{"compound": "La2Rh3Ir3B4", "space_group": "P6/mmm", "method": "r²SCAN", "calculated density [g cm⁻³]": 12.11, "energy above the lowest-energy combination of other phases [meV per atom]": 45, "atomization energy per atom [eV per atom]": 6.58, "electronic density of states at the Fermi level N(EF) [per eV per atom]": 0.44}
{"compound": "La2AsI2", "space_group": "P-3m1", "method": "r2SCAN+D4", "ΔE for release of solid I [eV per I atom]": 2.44}
{"compound": "EuMgAlO4", "space_group": "R3m", "system": "element: Al", "method": "r²SCAN", "principal EFG component Vzz at Al [10²¹ V/m²]": -5.78, "Al quadrupolar asymmetry parameter ηQ": 0.00, "NQCC of ²⁷Al [MHz]": 20.50, "ν_NQR of the highest-frequency ²⁷Al line [MHz]": 6.15}
{"compound": "La2RuSbSe", "space_group": "P4/nmm", "method": "PBE", "magnetic moment [Bohr magnetons per atom]": 0.00}
{"compound": "Ni6Si2B", "space_group": "P-62m", "method": "PBEsol", "E_f [eV per atom]": -0.55}
{"compound": "K2CuBi", "space_group": "Cmcm", "method": "HSEsol", "E_f [eV per atom]": -0.30}
{"compound": "LiCuS", "space_group": "Fddd", "method": "r²SCAN", "E_f [eV per atom]": -0.84}
{"compound": "Sc3Ni4B4C3", "space_group": "I4/mmm", "system": "spin-unpolarized", "method": "r2SCAN+rVV10", "E_f [eV per atom]": -0.60}
{"compound": "MnSbO4", "space_group": "P2/c", "method": "PBEsol", "volume [Å³ per atom]": 10.8}
{"compound": "Cs2VCl6", "space_group": "I4/mmm", "method": "r2SCAN+U+rVV10", "E_f [eV per atom]": -1.83}
{"compound": "Li3Ag2FeCl8", "space_group": "C2/m", "method": "r2SCAN+U", "calculated density [g cm⁻³]": 3.32, "energy above the lowest-energy combination of other phases [meV per atom]": 25}
{"compound": "potassium hexaiodoplatinate(IV)", "space_group": "P4/mnc", "method": "r²SCAN", "volume [Å³ per atom]": 38.9, "expt.": "volume = 37.90 Å³/atom (diffraction)"}
{"compound": "Hf2ZrO6", "space_group": "P42/nmc", "method": "r²SCAN", "magnetic moment [Bohr magnetons per atom]": 0.00}
{"compound": "V2ReO6", "space_group": "P-31m", "method": "r²SCAN", "E_f [eV per atom]": -2.27}
{"compound": "MgPt(CN)6", "space_group": "Fm-3m", "method": "r2SCAN+rVV10", "shear elastic modulus [GPa]": 16, "E [GPa]": 44}
{"compound": "BaSr(CO3)2", "space_group": "P21/m", "method": "r²SCAN", "calculated density [g cm⁻³]": 3.93, "atomization energy per atom [eV per atom]": 6.04}
{"compound": "TlBe2(BO3)F2", "space_group": "R32", "method": "r²SCAN", "calculated density [g cm⁻³]": 4.74, "energy above the lowest-energy combination of other phases [meV per atom]": -26, "atomization energy per atom [eV per atom]": 5.69}
{"compound": "KCu3Te3", "space_group": "Cmcm", "method": "r2SCAN+rVV10", "calculated density [g cm⁻³]": 5.43, "energy above the lowest-energy combination of other phases [meV per atom]": 33, "atomization energy per atom [eV per atom]": 3.31, "electronic density of states at the Fermi level N(EF) [per eV per atom]": 0.35}
{"compound": "LiC6I", "space_group": "P3m1", "method": "r2SCAN+rVV10", "E_f [eV per atom]": -0.29}
{"compound": "Re2OsC", "space_group": "P-3m1", "method": "r²SCAN", "computed energy gap [eV]": 0.00}
{"compound": "CsRbBr", "space_group": "P3m1", "method": "r2SCAN+rVV10", "magnetic moment [Bohr magnetons per atom]": 0.00}
{"compound": "Cs8Co5O14", "space_group": "P321", "method": "r2SCAN+U", "remark": "the magnetic order is undecided", "magnetic moment [Bohr magnetons per atom]": 0.19}
{"compound": "nickel nitride", "space_group": "P6322", "method": "r²SCAN", "E_f [eV per atom]": 0.03}
{"compound": "osmium monoboride", "space_group": "P-6m2", "method": "r²SCAN", "shear elastic modulus [GPa]": 233, "E [GPa]": 579}
{"compound": "BaC6", "space_group": "P63/mmc", "method": "r2SCAN+rVV10", "magnetic moment [Bohr magnetons per atom]": 0.00}
{"compound": "CdPtCl4", "space_group": "P-42c", "method": "r²SCAN", "E_f [eV per atom]": -0.91}
{"compound": "CaAl2C2", "space_group": "P-3m1", "method": "HSE06", "magnetic moment [Bohr magnetons per atom]": 0.00}
{"compound": "Er2RhPd", "space_group": "P4/mmm", "system": "element: H", "method": "r²SCAN", "remark": "4f levels left out", "average binding energy of interstitial H [eV per atom]": 0.33, "volume expansion upon H insertion [%]": 15.4, "number of H atoms inserted per formula unit": 4, "energy above the convex hull of competing phases when fully loaded with hydrogen [meV per atom]": 130, "volume increase per H atom [Å^3]": 3.0}
{"compound": "MgMnCu4", "space_group": "F-43m", "method": "r²SCAN", "E_f [eV per atom]": -0.07}
{"compound": "KCo2F6", "space_group": "F-43m", "method": "r2SCAN+U", "computed energy gap [eV]": 1.13}
{"compound": "Cu4Co5O9", "space_group": "Cm", "method": "r2SCAN+U", "computed Eg (direct) [eV]": 0.42}
{"compound": "RbKO", "space_group": "P4/nmm", "system": "gap: HSE06, wavelength: 589, thickness: 500", "method": "r2SCAN with independent particles and HSE06's gap, where absorption reaches 1 per μm", "optical absorption edge taken at α = 1 μm⁻¹ [eV]": 3.65}